DFT results

At the PBEsol level, Al2GaN3 in P3m1 (remark: doubtful: it includes the strain energy of another functional's geometry) shows a formation energy of -1.13 eV per atom. At the PET-OMAD-S (machine-learned potential) level, CuPb2H6 in I4/mmm (remark: doubtful: it relaxed to a cell whose proportions differ from the given one's by over 8%) shows a formation energy of 0.33 eV per atom. At the r²SCAN level, TaCrC2 in P4/mmm shows an elastic constant C12 of 171.2 GPa, an elastic constant C13 of 107.9 GPa, an elastic constant C33 of 676.8 GPa, an elastic constant C44 of 161.1 GPa and a largest spin moment on one atom of 2.286 μB. According to PBE, ZnSiO3 in C2/m (ε = +3% along [010], all other strain components zero) has a mean distance to the nearest neighbour of 1.781 Å, a shortest distance from Zn to its first shell of neighbours of 1.937 Å and a longest distance from Zn to its first shell of neighbours of 2.047 Å. According to r²SCAN, CoMnRb2F6 in P4/mmm has a net magnetic moment of 0.20 μB per atom. According to PET-OMat-S (machine-learned potential), ordered Ge0.3Si0.7 in I-4m2 (remark: without LO-TO splitting) has a highest zone-center phonon frequency of 492 cm⁻¹. Experiment gives Ge0.3Si0.7 (alloy, Fd-3m) a highest zone-centre phonon of 499 cm⁻¹ (film, Raman). According to PBE, ordered Hf0.5Zr0.5Si0.5Ge0.5O4 in I-4m2 (+1.5% [110] uniaxial strain) has a mean transverse strain of -0.527 %. At the PBEsol level, Na2KSbI6 in P4/m (remark: doubtful: the gap is so narrow that the bands may be inverted) shows a hole mass (harmonic mean over directions) of 1.069 m_e. According to PBEsol, ordered Hg0.5Zn0.5S in P3m1 (sheared by +2.25% between the [1-100] and [11-20] axes) has a mean distance to the nearest neighbour of 2.393 Å, a shortest distance from S to its first shell of neighbours of 2.305 Å and a longest distance from S to its first shell of neighbours of 2.524 Å. According to PBE, an atomically thin sheet of InSbTe3 (+2% uniaxial strain along the shortest lattice vector) (remark: doubtful) has an electron affinity of 4.63 eV. At the PET-OMat-S (machine-learned potential) level, ordered Ge0.25Si0.75O2 in Immm (biaxial ε∥ = -1.5%, (010) plane) (remark: without LO-TO splitting) shows a highest zone-center phonon frequency of 916 cm⁻¹. According to PBEsol, Ti5B2Si in I4/mcm has a density of states within about 0.4 eV of the Fermi level of 1.247 states/eV per atom. At the PBE level, IrVS4 in P2_1/c (at a pressure of 5 GPa) (remark: doubtful) shows a density of states within about 0.4 eV of the Fermi level of 0.455 states/eV per atom. At the PBE0@PBE level, Bi2O3 in P-3m1 (at a pressure of 1.5 GPa) shows a calculated band gap of 2.70 eV. Experiment gives Bi2O3 (α, monoclinic, P21/c) at ambient pressure a band gap of 2.85 eV. According to PBEsol, Al3PAs2 in Cmc2_1 has a lattice constant a of 11.86 Å, a lattice constant b of 6.850 Å, a lattice constant c of 6.497 Å, a density of 3.293 g/cm³, a mean distance to the nearest neighbour of 2.398 Å and a shortest distance from P to its first shell of neighbours of 2.370 Å. At the GFN1-xTB (tight binding) level, an atomically thin sheet of ordered W0.5Mo0.5S1.5Se0.5 (ΔL/L0 = +1.6% along the in-plane direction orthogonal to a shortest lattice vector, other dimensions clamped) shows a mean electron effective mass of 0.50 electron masses. According to LDA, TiPbO3 in Amm2 has a volume of 11.9 Å³ per atom. In the lab, TiPbO3 (P4mm) shows a volume of 12.67 Å³/atom (158 K, diffraction). According to PBE+D3, In2SbBr in Cm has a hole mass (harmonic mean over directions) of 0.508 m_e. According to HSE03, SnRb2F6 in P-3m1 has a calculated band gap of 7.13 eV. At the GFN1-xTB (tight binding) level, ordered Sn0.25Si0.75 in R3m (remark: without LO-TO splitting) shows a highest zone-center phonon frequency of 458 cm⁻¹. According to LDA, AuScF4 in Cmmm has a mean electron effective mass of 0.67 electron masses. According to PBE, GeTe in Fm-3m (in the unit cell of MnTe) has a Poisson's ratio (Hill average) of 0.224. Experiment gives unstrained GeTe (rhombohedral, R3m) a Poisson's ratio of 0.25 (ceramic, 300 K, derived from ultrasonic sound velocities). According to PBEsol, an atomically thin sheet of LuYCl6 has a lowest optical phonon at the zone centre (negative if imaginary) of 54.40 cm⁻¹. At the MACE-MPA-0+D3(BJ) (machine-learned potential) level, Sc3AlO6 in Cm shows a bulk modulus of 142 GPa. According to PBE+D3(BJ), CdS in P-6m2 has a volume of 20.6 Å³ per atom. In the lab, CdS (F-43m) shows a volume of 24.81 Å³/atom (diffraction). According to PBE, an atomically thin sheet of MoSeTe has an electron affinity of 3.75 eV. At the PBE level, VTaP2 in Imm2 shows a density of 8.277 g/cm³, a mean distance to the nearest neighbour of 2.448 Å, a lattice constant a of 3.236 Å, a lattice constant b of 3.295 Å, a lattice constant c of 11.06 Å and a mean distance from the Ta site to its 6 nearest neighbours of 2.519 Å. According to PBEsol, AlCdZn in P4mm (remark: doubtful: the cell is unstable against strain in DFT) has an elastic constant C11 of 101.3 GPa, an elastic constant C12 of 46.41 GPa, an elastic constant C13 of 49.11 GPa, an elastic constant C33 of 125.1 GPa and an elastic constant C44 of -18.50 GPa. According to GW (G₀W₀@PBE), ordered Sc0.25In0.25Al0.5N in P3m1 (biaxial ε∥ = -0.75%, (11-20) plane) has a calculated band gap of 2.66 eV. At the LDA level, Y2GaAlN4 in Imma (Imma order with 62% unlike pairs) shows a formation energy of -1.34 eV per atom. At the PBE level, Rb4HCl3 in P4/mmm ((100)-plane biaxial strain: -1.5%, cell clamped out of plane) shows a calculated band gap of 3.24 eV. According to GW (G₀W₀@PBEsol), SrPbZr2O6 in Pmm2 (-1.6% biaxial strain in the (010) plane) has a calculated band gap of 4.37 eV.